Formula	Symmetry	Case	experiment	Theory	V/N [Å3/atom]
Pb2ZrTiO6	R3m	-	-	LDA	13.0
YIn₂Bi₂As	P-6m2	-	-	PBE+D3(BJ)	36.7
ordered W₀.₅Mo₀.₅Se₂	P-6m2	-	-	PBE+D3(BJ)	19.8
Y₂TaNbO₈	C222	at 6 GPa	-	PBE	14.4
Ni₃TeP₃Cl₃	R3	-1.6% uniaxial strain along [0001]	-	PBE+D3(BJ)	19.5
In₂Te₅	I4/m	-	In2Te5 (C2/c): volume = 35.19 Å³/atom (diffraction)	PBEsol	33.2
TiTaNb₂N₄	P3m1	-1.5% biaxial strain in the (0001) plane	-	PET-MAD-S 1.6 (machine-learned potential)	10.1
CdMg₂SeTe₂	P3m1	-	-	PBEsol	31.2
ScIn₂GaO₆	R3	-	-	MACE-MPA-0 (machine-learned potential)	12.1
Pb₃HfSn₂S₉	Cmmm	-	-	PBEsol	24.8
alpha-KGdW₂O₈	-	-	-	PBE+U	14.2
Sc₅C₃N	P6₃mc	at 3 GPa	-	PBEsol	14.8
ordered SnS₁.₅Se₀.₅	P3m1	-	-	PBE+D3(BJ)	23.3
ordered AlP₀.₅As₀.₅	R3m	+1% biaxial strain in the (0001) plane	-	MACE-MPA-0 (machine-learned potential)	22.2
YSc2InN4	I-4m2	+1% biaxial strain in the (001) plane	-	MACE-MPA-0+D3(BJ) (machine-learned potential)	12.6
Ag5Pb2O6	P-31m	-	volume = 15.13 Å³/atom (diffraction)	PBE	15.9